First-principles data

Q: What does rVV10 give for GeF4 (I-43m) (remark: doubtful: two programs disagree under rVV10)?
A: The volume is 15.6 Å³ per atom.
Experiment gives it a volume of 16.50 Å³/atom (diffraction).

Task: estimate the DFT-PBEsol result for ordered MnS0.75Se0.25 (Cm, no. 8) (remark: not the ground state).
Answer: formation energy -0.30 eV per atom